Simulation summary

Q: What does r²SCAN give for the (10-11) face of trigonal Mg2ZnP2 [P3m1, No. 156]?
A: The surface energy is 0.60 J/m2.

Task: estimate the the Hubbard-I limit (on PBEsol, with multiplets scaled to measurement) result for monoclinic Cs3PrO3 [C2/m, No. 12].
Answer: f ion's valence in the Hubbard-I limit 3 and energy to bring an electron from the filled bands into the f shell, in the Hubbard-I limit 5.2 eV

Q: What does r2SCAN (on a learned potential's structures, which DFT didn't relax again where its forces were small, with any size correction from that potential's own relaxations) give for monoclinic calcium gallate [P21/c, No. 14] (remark: here with no correction for the supercell's size)?
A: The migration barrier for interstitial Cu along the easiest path is 1.577 eV.

Task: estimate the r2SCAN, from the Fermi surface result for orthorhombic GdCu5Al7 [Imm2, No. 44].
Answer: mean plasma frequency 4.09 eV

Task: estimate the r²SCAN result for the (011) surface of ThTaN3 [Pnma].
Answer: surface energy 1.07 J/m2

Q: What does RPBE give for the (0001) face of hexagonal Mn5Ge3 [P63/mcm, No. 193] (remark: on (0001), next to Mn)?
A: The barrier to splitting gaseous H2O in RPBE is 0.22 eV, the barrier to splitting adsorbed H2O in RPBE is 0.78 eV, the transition-state energy for splitting H2O in RPBE is 0.22 eV and the energy of H2O's fragments side by side in RPBE is -1.34 eV.

Q: What does r²SCAN give for orthorhombic Mg3Rh3Ga [Cmmm, No. 65]?
A: The magnetic moment is 0.00 μB/atom.

Task: estimate the a hybrid's calculation of manganese's light (HSE06 ΔSCF on r2SCAN+U's structure, scaled to measurement) result for rhombohedral Mg2GaSbO6 [R3, No. 146].
Answer: energy of Mn²⁺'s emission 1.887 eV

Task: estimate the r2SCAN+rVV10 result for the (0001) face of hexagonal EuZnGe [P63/mmc, No. 194].
Answer: work function 2.15 eV

Task: estimate the r²SCAN result for tetragonal Pu2Pd2In [P4/mbm, No. 127].
Answer: largest atomic moment 4.90 μB, magnetisation 0.00 T, size of the spin polarisation at Fermi level 0.00 % and lead of parallel spins over the best other order -43 meV per magnetic atom

Task: estimate the HSE result for tetragonal digallium pentatelluride [I4/m, No. 87].
Answer: theoretical least direct gap 1.55 eV
When Ga2Te5 (I4/m) is measured, the smallest direct gap is 1.36 eV (film, optical absorption corrected for scattering).

Q: What does r²SCAN give for rhombohedral La4N3F [R-3m, No. 166]?
A: The shear modulus is 57 GPa and the Young's modulus is 145 GPa.

Q: What does r2SCAN+U give for monoclinic KYMnWO6 [P21, No. 4]?
A: The volume is 12.6 Å³/atom.

Q: What does r²SCAN give for the (20-1) surface of Zr4Cu2In5 [C2/m]?
A: The surface energy is 1.23 J/m2.

Task: estimate the HSE result for monoclinic MgTeO4 [P21/c, No. 14].
Answer: theoretical least direct gap 3.44 eV, theoretical band gap with spin-orbit coupling 3.45 eV, density 5.38 g/cm³ and energy above competing phases -51 meV/atom

Task: estimate the HSE result for monoclinic Cu2Al2SeS3 [C2, No. 5].
Answer: magnetic moment 0.00 μB/atom

Task: estimate the r2SCAN+rVV10 result for MgHgSe2 [Pmn21].
Answer: volume 27.4 Å³/atom

Task: estimate the r²SCAN result for tetragonal DyZrPd6 [P4/mmm, No. 123].
Answer: volume 16.5 Å³/atom

Q: What does TASK give for trigonal calcium nitride [P-3m1, No. 164]?
A: The theoretical excess of the least direct gap over the band gap in TASK is 0.36 eV.

Q: What does r2SCAN+rVV10 give for triclinic Ba16Sn7CS32 [P1, No. 1]?
A: The electron mass in the lightest direction is 0.44 mₑ, the electron mass in the heaviest direction is 0.88 mₑ, the electrons' distance to the next band at their edge is 0.33 eV, the electrons' least distance to the next band, among the states near their edge is 0.23 eV, the distance from the electrons' edge to the other spin's is 0.00 eV and the hole mass in the lightest direction is 36.84 mₑ.

Q: What does r2SCAN+U give for BiTiNbO6 [P1]?
A: The formation energy is -2.69 eV/atom.

Q: What does r²SCAN give for the (100) face of monoclinic Lu(SeO3)F [P21/m, No. 11]?
A: The surface energy is 0.54 J/m2.

Q: What does r²SCAN give for the (010) face of orthorhombic Y2ZnSe [Cmcm, No. 63]?
A: The surface energy is 0.50 J/m2.

Task: estimate the r²SCAN result for half-Heusler VFeSb.
Answer: largest atomic moment 1.82 μB, magnetisation 0.00 T and size of the spin polarisation at Fermi level 97 %

Q: What does HSE give for monoclinic LuWO4 [P2/c, No. 13]?
A: The theoretical band gap is 1.53 eV.

Task: estimate the r2SCAN+rVV10 result for Ba5In4Te4S7 [Imm2].
Answer: density 4.94 g/cm³, energy above competing phases 1 meV/atom and cohesive energy 4.23 eV/atom

Task: estimate the G0W0 with the Bethe-Salpeter equation (from r2SCAN) result for monoclinic palladium selenite [C2/m, No. 12].
Answer: theoretical optical gap by G0W0 and the Bethe-Salpeter equation 1.61 eV, energy of the lowest direct exciton by G0W0 and the Bethe-Salpeter equation 1.61 eV and theoretical binding energy of the exciton that the optical gap counts 0.57 eV
In the lab, PdSeO3 (P21/m) shows an optical gap of 2.71 eV (nanostructure, 2 layers, UV-vis absorption).

Q: What does r2SCAN+rVV10 give for tetragonal Li4OI2 [I4/mmm, No. 139]?
A: The formation energy is -1.62 eV/atom.

Task: estimate the r2SCAN+rVV10 result for monoclinic lithium metavanadate [P21/c, No. 14].
Answer: depth of the self-trapped hole's level 2.27 eV and hole self-trapping energy 0.874 eV

Q: What does a search for surface states (r2SCAN) give for MgTiN2 [R-3m]?
A: The theoretical reach of empty surface states into the gap is 0.00 eV, the theoretical reach of filled surface states into the gap is 0.00 eV and the theoretical part of the gap that surface states fill is 0.00 eV.

Task: estimate the r²SCAN result for tetragonal CuHg2GaS4 [I-4, No. 82].
Answer: shear modulus 24 GPa and Young's modulus 65 GPa

Q: What does HSE give for monoclinic Be2Sn2SbP3 [C2, No. 5]?
A: The theoretical least direct gap is 1.13 eV and the theoretical band gap with spin-orbit coupling is 0.93 eV.